Calculated properties

crystal & space group & case & measured & method & remark & result \\
\hline
GeSi5C5Sn & P3m1 & - & - & PET-MAD-S 1.6 (machine-learned potential) & - & formation energy 0.16 eV/atom \\
F6ScTl & R-3, No. 148 & +3.6% uniaxial strain along [0001] & - & HSE06 & - & calculated band gap 6.03 eV \\
Co2MnPd3Ti3Zr3 & Cmm2, No. 35 & - & - & r2SCAN & - & mean distance from Mn to its 4 nearest neighbours 2.515 Å \\
BiSbSnTe4 & R3m, No. 160 & - & - & optPBE-vdW & - & hole mass (harmonic mean over directions) 0.132 m_e \\
MoPdZr2 & P4/mmm, No. 123 & - & - & r2SCAN & - & density 8.623 g/cm³; mean distance to the nearest neighbour 2.870 Å; lattice constant a 3.351 Å; lattice constant c 6.598 Å; mean distance from the Zr site to its 14 nearest neighbours 3.079 Å \\
Al2AuGaLa & Imm2, No. 44 & - & - & HSE06 & - & density of states within about 0.2 eV of the Fermi level 0.217 states/eV per atom \\
ordered Mg0.2Cd0.2Hg0.6S & R3m, No. 160 & - & - & HSE06 & - & calculated band gap 1.13 eV \\
AgCdNaSiTe4 & I-4, No. 82 & on the lattice of NaAgZnSiTe4 & - & PET-OMat-S (machine-learned potential) & without LO-TO splitting & highest zone-center phonon frequency 352 cm-1 \\
CF-type Al2CaO4 & - & - & Al2CaO4 (P21/c): volume 12.76 Å³/atom (diffraction) & SevenNet-0 (machine-learned potential) & - & volume 9.7 Å³/atom \\
IO6PtRb & P312, No. 149 & -1.6% biaxial strain in the (11-20) plane & - & vdW-DF & - & energy relative to the unstrained cell 2.123 meV/atom; mean in-plane stress, positive in tension -1.203 GPa \\
ordered TiSn0.5Ge0.5O4 & Cmmm, No. 65 & on the lattice of Hf2SnGeO8 & - & evGW0@r2SCAN & - & calculated smallest direct gap 3.001 eV \\
As6Ca3W2 & I4/mmm, No. 139 & - & - & rev-vdW-DF2 & - & volume 24.8 Å³/atom \\
HfN2VZr & R3m, No. 160 & - & - & r2SCAN & - & volume 12.6 Å³/atom \\
CsNO3 & R32, No. 155 & - & - & r2SCAN & - & mean electron effective mass 1.73 m_e \\
GeMg2O5Zn2 & R3m, No. 160 & on the lattice of Mg2CdZn2O5 & - & BEEF-vdW & - & calculated smallest direct gap 1.346 eV \\
CaGaSrZn & Amm2, No. 38 & - & - & PET-OMat-S (machine-learned potential) & doubtful: it relaxed to a cell whose proportions differ from the given one's by over 8% & shear modulus (Hill average) 13.05 GPa; Young's modulus (Hill average) 33.64 GPa; Poisson's ratio (Hill average) 0.289; longitudinal speed of sound in a polycrystal 3.434 km/s; transverse speed of sound in a polycrystal 1.872 km/s; elastic Debye temperature 201.7 K \\